Simulation summary

InN [F-43m] | HSE06 hybrid DFT | theoretical minimum vertical band gap: 0.539 eV [experiment: band gap 0.61 eV (zincblende, direct)]
Al1 Ga2 In1 Sb4 [Amm2], -3% biaxial strain in the (100) plane | B3LYP | theoretical minimum vertical band gap: 1.066 eV
In1 N3 Sc1 Y1 [I4mm], +0.8% biaxial strain in the (001) plane | HSE06 hybrid DFT | theoretical minimum vertical band gap: 1.779 eV
Ag1 F2 Na1 [P2$_1$/m], +2% uniaxial strain along [100], other dimensions held | GW (G0W0 from HSE06) | theoretical minimum vertical band gap: 4.669 eV
GaS [R-3m] | N12-SX | theoretical minimum vertical band gap: 2.769 eV [experiment: GaS (3-layer polytype, R-3m): band gap 2.55 eV (film, room-temperature photoluminescence)]
rhombohedral KNbO3 [R3m], +0.5% uniaxial strain along [1-100] | HSE06 hybrid DFT (remark: doubtful: the cells may differ in a second way, such as a distortion that only some of them made, so their differences needn't come from the stated change) | theoretical minimum vertical band gap: 4.643 eV
Cd2Si2AsP3 [C2], on the lattice of Cd2Ge2AsP3 | GW (G0W0 from HSE06) | theoretical minimum vertical band gap: 2.206 eV
ordered Cd$_{0.875}$Hg$_{0.125}$Te [P3m1] | DD-PBE0 | theoretical minimum vertical band gap: 1.024 eV
AgGaSe2O8 [C2/m] | HSE06 hybrid DFT | theoretical minimum vertical band gap: 3.519 eV
Be2 Cd1 S4 Zn1 [Pc] | TASK | theoretical minimum vertical band gap: 4.443 eV
Na1 Sc1 Se2 [R3m], on the lattice of ScAgSe2 | MS2 | theoretical minimum vertical band gap: 2.569 eV
Al4 Ga1 N2 P3 [I$\bar{4}$m2] | HISS+SOC | theoretical minimum vertical band gap: 0.959 eV
B1 SrO | rev-vdW-DF2 | theoretical minimum vertical band gap: 3.489 eV [experiment: smallest direct gap 5.79 eV (at X, at an unstated temperature, by optical measurements, on a single crystal)]
Al2 Ge1 Te1 [I$\bar{4}$2d], +1.5% shear strain between [100] and [001] | HSE06 hybrid DFT | theoretical minimum vertical band gap: 1.611 eV
AgCd2InS4 [I-42m], -3% biaxial strain in the (001) plane | r2SCAN meta-GGA | theoretical minimum vertical band gap: 1.139 eV
Al3GaO4 [P1] | evGW@r2SCAN | theoretical minimum vertical band gap: 5.205 eV
Cd2 O4 Si1 [C2/m] | r2SCANh | theoretical minimum vertical band gap: 2.384 eV
alpha-GeS, +1.6% uniaxial strain along [001] | HSE06 hybrid DFT | theoretical minimum vertical band gap: 1.823 eV [experiment: unstrained GeS (Pnma): smallest direct gap 1.6 eV (single crystal, room-temperature absorption)]
InAl3Bi4 [Cm], on the lattice of InAl3Sb4 | HSE06 hybrid DFT | theoretical minimum vertical band gap: 0.367 eV
As6 Ga7 N1 [R3], on the lattice of Al7NAs6 | HISS | theoretical minimum vertical band gap: 1.586 eV
As1 In4 P1 Sb2 [Amm2] | HSE06 hybrid DFT | theoretical minimum vertical band gap: 0.199 eV | G$_{VRH}$: 27.13 GPa | Hill Young's modulus E$_H$: 69.35 GPa | Poisson's ratio ν$_H$ in the Hill approximation: 0.278 | empirically estimated Vickers hardness: 4.097 GPa | longitudinal wave velocity of the polycrystalline aggregate: 4.030 km/s
Ag2 Ge1 S3 [Cc], -0.5% biaxial strain in the (010) plane | HSE03 | theoretical minimum vertical band gap: 1.429 eV [experiment: unstrained Ag2 Ge1 S3 (Cmc21): smallest direct gap 2.13 eV (powder, UV-vis diffuse reflectance)]
hexagonal Y$_2$O$_3$ [P$\bar{3}$m1], +2.4% biaxial strain in the (0001) plane, other dimensions held | DFT-LDA | theoretical minimum vertical band gap: 4.136 eV [experiment: unstrained Y2O3 (Ia-3): band gap 5.5 eV]
HfTiSn2C4 [P3m1] | HSE12s | theoretical minimum vertical band gap: 2.105 eV
Al4As3Sb [Pmm2] | DD-r2SCANH | theoretical minimum vertical band gap: 1.648 eV
monoclinic Cu$_2$GeS$_3$, -0.75% biaxial strain in the (001) plane | HSE06 hybrid DFT | theoretical minimum vertical band gap: 1.359 eV | energy difference ΔE with respect to the unstrained lattice: 1.003 meV atom⁻¹ | mean biaxial stress (tension positive): -1.160 GPa [experiment: unstrained Cu2GeS3 (Cc): band gap 1.59 eV (exciton photoluminescence)]
Be2 Se3 Te1 Zn2 [Pm], +2% biaxial strain in the (100) plane, other dimensions held | HSE12 | theoretical minimum vertical band gap: 2.555 eV | energy difference ΔE with respect to the unstrained lattice: 8.211 meV atom⁻¹ | mean biaxial stress (tension positive): 2.966 GPa
Ag2ZnGeS2Te2 [Fmm2] | HSE06 hybrid DFT | theoretical minimum vertical band gap: 0.396 eV
MgCd2F6 [P-31m], on the lattice of MgZn2F6 | DFT-LDA | theoretical minimum vertical band gap: 4.449 eV
ordered In$_{0.25}$Al$_{0.75}$P [P$\bar{4}$3m] | DD-RSH-CAM | theoretical minimum vertical band gap: 2.432 eV
Be1 Li2 Se4 Si1 [I$\bar{4}$] | SCAN0 | theoretical minimum vertical band gap: 4.476 eV
CdHg4S4Se [R3m] | HSE06 hybrid DFT | theoretical minimum vertical band gap: 0.546 eV